{"formula": "HfGeTiSiO8", "sg": "I-4m2", "xc": "BLYP", "mean atomic volume [A^3/atom]": 11.7}
{"formula": "tetragonal Sc₂YN₃", "sg": "I4/mmm", "case": "+2.4% equibiaxial strain in (001)", "xc": "DFT (PBEsol)", "mean atomic volume [A^3/atom]": 12.8}
{"formula": "cubic SnSi₇", "sg": "P4̄3m", "case": "-0.5% equibiaxial strain in (001)", "xc": "DFT (PBE)", "mean atomic volume [A^3/atom]": 22.0}
{"formula": "monoclinic AlGaSb₂", "sg": "Cm", "xc": "PET-OMAD-S (machine-learned potential)", "mean atomic volume [A^3/atom]": 22.8}
{"formula": "orthorhombic Ca₃P₄", "sg": "Fdd2", "xc": "PET-OMAD-S+D3(BJ) (machine-learned potential)", "mean atomic volume [A^3/atom]": 20.5}
{"formula": "β-cristobalite SiO₂", "sg": "I4̄2d", "xc": "DFT (PBEsol)", "mean atomic volume [A^3/atom]": 15.1, "experiment": "SiO2 (P3221): volume = 12.56 Å³/atom (diffraction)"}
{"formula": "CdSnO3", "sg": "Cm", "xc": "MACE-MPA-0 (machine-learned potential)", "mean atomic volume [A^3/atom]": 13.2}
{"formula": "rhombohedral Al₂GaInN₄", "sg": "R3m", "xc": "PET-OMAD-S (machine-learned potential)", "mean atomic volume [A^3/atom]": 11.9}